Simulation summary

Calculations on Rb₄Mn₃ZrO₂F₁₀ [P4/mmm] with r2SCAN+rVV10 yield a formation energy from the elements of -3.12 eV/atom. Calculations on Dy₂FeB₆ [Pmma] (double counting: fixed, bands: r2scan, kelvin: 600, wavelength: 5000) with r2SCAN+DMFT at 600 K with a fixed double counting (remark: 4f levels left out) yield an Eg from paramagnetic DMFT optics of 0.0 eV, a reflectivity at 5000 nm (DMFT) of 64 %, a DMFT-calculated linear absorption coefficient for 5000 nm light of 10.7 per μm, a DMFT optical conductivity integrated up to 0.5 eV, normalized to the band-structure value of 112 %, a solar-weighted absorptance of a smooth, flat surface from dynamical mean-field theory of 52 % and a daylight transmittance of a 10 nm film of the metal from dynamical mean-field theory of 25 %. Calculations on AlBN₂ [I4̄2d] with HSE06 yield a theoretical minimum direct energy gap of 4.12 eV, a volumetric mass density of 3.46 g/cm3 and a formation energy ΔEcp relative to the most competing phases of 268 meV atom⁻¹. With r2SCAN+rVV10, we obtain for MgBe3Te4 [P21] a magnetization M of 0.00 μB/atom. With G0W0 from r2SCAN, with spin-orbit coupling where it matters, averaged at 300 K, over all directions, we obtain for Ni₂Zr₃S₆ [P31m] (start: r²SCAN, carriers: electrons) an average electron effective mass (G0W0) of 0.94 m₀. Calculations on B₅As₄P [I4̄m2] with HSE06 yield a theoretical minimum direct energy gap of 1.60 eV, a theoretical energy gap including spin-orbit interaction of 1.53 eV, a volumetric mass density of 4.86 g/cm3 and a formation energy ΔEcp relative to the most competing phases of 30 meV atom⁻¹. With a fit to the RPA's screening (on r2SCAN's bands), we obtain for w-boron nitride an inverse screening length of 1.64 Å⁻¹. Calculations on C15 CaAl₂ [Fd3̄m] with r²SCAN yield a volumetric mass density of 2.46 g/cm3, a formation energy ΔEcp relative to the most competing phases of -27 meV atom⁻¹ and a DOS at the Fermi level of 0.42 per eV per atom. Measurements on it find a density of 2.405 g/cm³ (X-ray density). With r2SCANh, of the electrons alone, at long wavelengths, we obtain for InNbO4 [P2/c] a Δn of 0.100 and a RI of 2.141. Calculations on Cu5Te4 [Amm2] (start: r²SCAN) with G0W0 from r2SCAN yield an inelastic lifetime τ of 2 eV electrons in the G0W0 approximation of 16.3 fs, an electron IMFP at 2 eV (G0W0) of 10.2 nm, a G0W0 hole lifetime at 2 eV of 4.3 fs, a hole λ_inel (2 eV, G₀W₀) of 0.7 nm and an electron IMFP at 5 eV (G0W0) of 1.3 nm. With r²SCAN, we obtain for sodium metaborate (NaBO₂) [R3̄c] (remark: without LO-TO splitting) a highest Γ-point phonon frequency of 1582 1/cm. Calculations on AgAu₃O₆ [P1] (temperature: 900, bands: hse06, carriers: electrons, doping: 19) with phonons at Γ and the response to a field (r2SCAN) yield a static relative permittivity supplied to AMSET of 10.7 and an effective phonon energy for polar optical scattering of 57 meV. With r²SCAN, we obtain for ZnAl4ZrN6 [Cm] a volumetric mass density of 4.24 g/cm3 and a cohesive energy Ec of 5.59 eV/atom. Calculations on chalcopyrite silver indium telluride with HSEsol yield a volume per atom of 32.8 A^3/atom. Experimentally, it has a volume of 33.02 Å³/atom (diffraction). Calculations on the (210) facet of Cs₂MnAl(CN)₆ [Fm3̄m] (nonmagnetic calculation) with r2SCAN+rVV10 yield a surface formation energy of 0.91 J/m2. Calculations on Rh₃Sn₂Sb [P6̄2m] with PBEsol yield a rigidity modulus of 63 GPa and a modulus of elasticity in tension of 165 GPa. Calculations on Be₂PdSe₃ [P4₂/mmc] (start: r²SCAN) with G0W0 from r2SCAN yield a minimum over k of Ec(k) − Ev(k) in r2SCAN-based G0W0 of 2.09 eV and a difference between the direct and fundamental band gaps (G0W0 from r2SCAN) of 0.00 eV. With HSE06, we obtain for As2O2S [P21/c] a theoretical Eg of 3.72 eV. With r2SCAN+U, we obtain for LiNiO2 [P21/c] a volumetric mass density of 4.91 g/cm3 and a formation energy ΔEcp relative to the most competing phases of 25 meV atom⁻¹. As measured, LiNiO2 (R-3m) has a density of 4.8 g/cm³. Calculations on K5MnZrNbO5F6 [P-421m] with r2SCAN+U+rVV10 yield a volume per atom of 15.1 A^3/atom. With r²SCAN, we obtain for FeCo2 [P-3m1] a formation energy from the elements of -0.13 eV/atom. With r2SCAN+U, we obtain for Nd₂Mn₂O₇ [P2₁] a formation energy from the elements of -2.78 eV/atom. With r²SCAN, we obtain for the (111) facet of ZrTi₃ [Pmmn] an electron work function of 3.60 eV. Calculations on La₈BiP₆S [Fm3̄m] with r²SCAN yield a formation energy from the elements of -1.82 eV/atom. With r²SCAN, we obtain for MnFe4Co5 [P4/m] a largest site-resolved magnetic moment of 3.39 Bohr magnetons, a μ0M of 2.42 T, a magnitude of the spin polarisation P at the Fermi energy of 58 % and an energy of the lowest non-ferromagnetic order relative to the ferromagnetic state of 139 meV per magnetic atom. With r2SCAN+rVV10, we obtain for CuPt-ordered Ga2AsP [R3m] a rigidity modulus of 53 GPa and a modulus of elasticity in tension of 130 GPa. Calculations on CdSb2 [I4122] with r2SCANh yield a magnetization M of 0.00 μB/atom. Calculations on Dy2Ni9Ga8 [R-3m] with r²SCAN yield a volumetric mass density of 9.01 g/cm3, a formation energy ΔEcp relative to the most competing phases of -17 meV atom⁻¹ and a DOS at the Fermi level of 0.51 per eV per atom. Calculations on CoRuSi₂ [R3] with r²SCAN yield a volume per atom of 12.0 A^3/atom. Calculations on Sc₂HfTi₆ [P6/mmm] with r²SCAN yield a volume per atom of 19.2 A^3/atom. With phonons alone in PBEsol, with the spins held in order, at 300 K, we obtain for FeNi2 [I41/amd] a phonon-limited electron MFP at 300 K of 65.4 nm and a phonon-limited electrical resistivity at 300 K of 2.33 micro-ohm cm. With r²SCAN, we obtain for Ga₃AlO₆ [R3̄] a bulk modulus B of 240 GPa.